Within DFT (LDA), Al2NP (space group P3m1) (at 4.5 GPa) is found to have a unit cell dimension a of 3.403 Å, a unit-cell parameter c of 16.98 Å, a volumetric mass density of 2.895 g/cm3, a nearest-neighbor distance averaged over all atoms of 2.009 Å, a shortest center-to-vertex distance in the N coordination polyhedron of 1.855 Å and a largest N–ligand distance in the first coordination shell of 2.017 Å.
Within DFT-r2SCAN, Ga (space group #220) (biaxially strained by -0.5% in the (111) plane) is found to have a unit cell dimension a of 5.971 Å, a volumetric mass density of 6.528 g/cm3, a nearest-neighbor distance averaged over all atoms of 2.783 Å, a shortest center-to-vertex distance in the Ga coordination polyhedron of 2.783 Å, a largest Ga–ligand distance in the first coordination shell of 2.800 Å and a strain perpendicular to the (111) plane of 0.583 %. In experiments on unstrained Ga (alpha (A11), Cmce), the density is 5.91 g/cm³.
Within DFT-r2SCAN, Ag6ZnSn (space group Pmm2) (at 5 GPa) is found to have a unit cell dimension a of 4.658 Å, a cell parameter along the b axis of 5.816 Å, a unit-cell parameter c of 4.986 Å, a volumetric mass density of 10.22 g/cm3, a nearest-neighbor distance averaged over all atoms of 2.833 Å and a shortest center-to-vertex distance in the Ag coordination polyhedron of 2.809 Å.
Within DFT-PBEsol, MnFeNi2 (space group #25) is found to have a unit cell dimension a of 2.444 Å, a cell parameter along the b axis of 7.113 Å, a unit-cell parameter c of 7.337 Å, a volumetric mass density of 8.911 g/cm3, a nearest-neighbor distance averaged over all atoms of 2.428 Å and a shortest center-to-vertex distance in the Fe coordination polyhedron of 2.434 Å.
Pb3ZrTi2O9 (space group #123) was studied in DFT-PBE, where its unit cell dimension a equals 4.062 Å, its unit-cell parameter c equals 12.06 Å, its volumetric mass density equals 7.950 g/cm3 and its nearest-neighbor distance averaged over all atoms equals 2.149 Å.
Within DFT-r2SCAN, Ti3VSi8 (space group #38) (biaxially strained by -0.8% in the (001) plane) is found to have a unit cell dimension a of 7.056 Å, a cell parameter along the b axis of 3.469 Å, a unit-cell parameter c of 13.43 Å, a volumetric mass density of 4.236 g/cm3, a nearest-neighbor distance averaged over all atoms of 2.460 Å and a shortest center-to-vertex distance in the Ti coordination polyhedron of 2.536 Å.
ordered CoGe0.25Si0.75 (space group #146) was studied in DFT-PBE, where its unit cell dimension a equals 6.322 Å, its unit-cell parameter c equals 7.801 Å, its volumetric mass density equals 7.244 g/cm3, its nearest-neighbor distance averaged over all atoms equals 2.331 Å, its shortest center-to-vertex distance in the Ge coordination polyhedron equals 2.369 Å and its largest Ge–ligand distance in the first coordination shell equals 2.788 Å.
Within DFT-PBEsol, CuSbS2 (space group #62) is found to have a unit cell dimension a of 6.010 Å, a cell parameter along the b axis of 3.765 Å, a unit-cell parameter c of 14.14 Å, a volumetric mass density of 5.179 g/cm3, a nearest-neighbor distance averaged over all atoms of 2.321 Å and a shortest center-to-vertex distance in the Cu coordination polyhedron of 2.257 Å. Experimentally, it has a = 6.021, b = 3.802, c = 14.501 Å (orthorhombic chalcostibite, powder XRD, on the paper's own axes) and a density of 5.01 g/cm³ (chalcostibite, calculated from X-ray cell).
Ta2WPtSi4 (space group #6) (under uniaxial strain of -0.75% in the [010] direction) was studied in DFT-PBE, where its unit cell dimension a equals 4.753 Å, its cell parameter along the b axis equals 4.150 Å, its unit-cell parameter c equals 6.232 Å, its volumetric mass density equals 11.67 g/cm3, its nearest-neighbor distance averaged over all atoms equals 2.503 Å and its shortest center-to-vertex distance in the W coordination polyhedron equals 2.462 Å.
CuCo2AlO4 (space group C2/m) (-0.75% biaxial strain in the (001) plane) was studied in DFT-PBEsol, where its unit cell dimension a equals 11.42 Å, its cell parameter along the b axis equals 2.816 Å, its unit-cell parameter c equals 4.917 Å, its volumetric mass density equals 5.774 g/cm3, its nearest-neighbor distance averaged over all atoms equals 1.866 Å and its shortest center-to-vertex distance in the Al coordination polyhedron equals 1.851 Å.
Sr2HfTiO6 (space group #25) (biaxially strained by +2.4% in the (001) plane) was studied in DFT-PBEsol, where its unit cell dimension a equals 4.107 Å, its cell parameter along the b axis equals 8.123 Å, its unit-cell parameter c equals 3.998 Å, its volumetric mass density equals 6.195 g/cm3, its nearest-neighbor distance averaged over all atoms equals 2.109 Å and its shortest center-to-vertex distance in the Ti coordination polyhedron equals 1.846 Å.
Within DFT-PBE, SrNiBi4 (space group #51) is found to have a unit cell dimension a of 10.20 Å, a cell parameter along the b axis of 4.110 Å and a unit-cell parameter c of 8.494 Å.
Within DFT-PBE, VNb3N4 (space group R-3m) is found to have a unit cell dimension a of 3.076 Å, a unit-cell parameter c of 30.15 Å, a volumetric mass density of 7.776 g/cm3, a nearest-neighbor distance averaged over all atoms of 2.164 Å, a shortest center-to-vertex distance in the V coordination polyhedron of 2.108 Å and a largest V–ligand distance in the first coordination shell of 2.108 Å.
GaCrP (space group P-62m) was studied in DFT-PBEsol, where its unit cell dimension a equals 6.351 Å, its unit-cell parameter c equals 3.289 Å, its volumetric mass density equals 6.622 g/cm3, its nearest-neighbor distance averaged over all atoms equals 2.399 Å, its shortest center-to-vertex distance in the Cr coordination polyhedron equals 2.350 Å and its largest Cr–ligand distance in the first coordination shell equals 2.367 Å.
Within DFT-PBE, KMgSb (space group #129) (biaxially strained by -3% in the (001) plane) is found to have a unit cell dimension a of 4.696 Å, a unit-cell parameter c of 8.535 Å, a volumetric mass density of 3.267 g/cm3, a nearest-neighbor distance averaged over all atoms of 3.131 Å, a shortest center-to-vertex distance in the K coordination polyhedron of 3.560 Å and a largest K–ligand distance in the first coordination shell of 3.821 Å. As measured, unstrained KMgSb (P4/nmm) has a = 4.812, c = 8.202 Å.
FePtNi6 (space group #123) (biaxially strained by +3% in the (001) plane) was studied in DFT-PBEsol, where its unit cell dimension a equals 3.656 Å, its unit-cell parameter c equals 6.802 Å, its volumetric mass density equals 11.01 g/cm3, its nearest-neighbor distance averaged over all atoms equals 2.471 Å, its shortest center-to-vertex distance in the Pt coordination polyhedron equals 2.551 Å and its largest Pt–ligand distance in the first coordination shell equals 2.585 Å.
Within DFT-PBEsol, BaCaTi2O6 (space group #6) is found to have a unit cell dimension a of 3.879 Å, a cell parameter along the b axis of 5.553 Å, a unit-cell parameter c of 5.607 Å, a volumetric mass density of 5.075 g/cm3, a nearest-neighbor distance averaged over all atoms of 2.017 Å and an angle β between the conventional lattice vectors a and c of 90.06 °.
Within DFT-PBEsol, Fe2PtNi (space group #65) (biaxially strained by -3% in the (010) plane) is found to have a unit cell dimension a of 4.971 Å, a cell parameter along the b axis of 7.519 Å, a unit-cell parameter c of 2.530 Å, a volumetric mass density of 12.84 g/cm3, a nearest-neighbor distance averaged over all atoms of 2.486 Å and a shortest center-to-vertex distance in the Fe coordination polyhedron of 2.486 Å.
Within DFT-PBEsol, SrHfP2 (space group #166) (under an applied pressure of 1.5 GPa) is found to have a unit cell dimension a of 3.827 Å, a unit-cell parameter c of 20.32 Å, a volumetric mass density of 6.340 g/cm3, a nearest-neighbor distance averaged over all atoms of 2.711 Å, a shortest center-to-vertex distance in the Hf coordination polyhedron of 2.631 Å and a largest Hf–ligand distance in the first coordination shell of 2.631 Å.
Within DFT-PBEsol, Nb5Al2C3 (space group #166) (biaxially strained by +0.75% in the (0001) plane) is found to have a unit cell dimension a of 3.116 Å, a unit-cell parameter c of 49.09 Å, a volumetric mass density of 6.691 g/cm3, a nearest-neighbor distance averaged over all atoms of 2.312 Å, a shortest center-to-vertex distance in the C coordination polyhedron of 2.166 Å and a largest C–ligand distance in the first coordination shell of 2.227 Å.
Within DFT-PBEsol, ordered Sc0.75In0.25N (space group #47) is found to have a unit cell dimension a of 3.204 Å, a cell parameter along the b axis of 4.528 Å, a unit-cell parameter c of 6.372 Å, a volumetric mass density of 5.492 g/cm3 and a nearest-neighbor distance averaged over all atoms of 2.238 Å.
Hf4ZrC2N3 (space group #44) was studied in DFT-PBE, where its unit cell dimension a equals 3.252 Å, its cell parameter along the b axis equals 4.588 Å, its unit-cell parameter c equals 16.25 Å, its volumetric mass density equals 11.94 g/cm3, its nearest-neighbor distance averaged over all atoms equals 2.272 Å and its shortest center-to-vertex distance in the N coordination polyhedron equals 2.254 Å.
RuIrO4 (space group P21/c) (-4.5% biaxial strain in the (001) plane) was studied in DFT-r2SCAN, where its unit cell dimension a equals 4.654 Å, its cell parameter along the b axis equals 4.654 Å, its unit-cell parameter c equals 5.089 Å, its volumetric mass density equals 10.76 g/cm3, its nearest-neighbor distance averaged over all atoms equals 1.948 Å and its shortest center-to-vertex distance in the O coordination polyhedron equals 1.945 Å.
Within DFT-PBEsol, Mg2GeSiO6 (space group #146) is found to have a unit cell dimension a of 4.872 Å, a unit-cell parameter c of 13.67 Å, a volumetric mass density of 4.349 g/cm3 and a nearest-neighbor distance averaged over all atoms of 1.859 Å.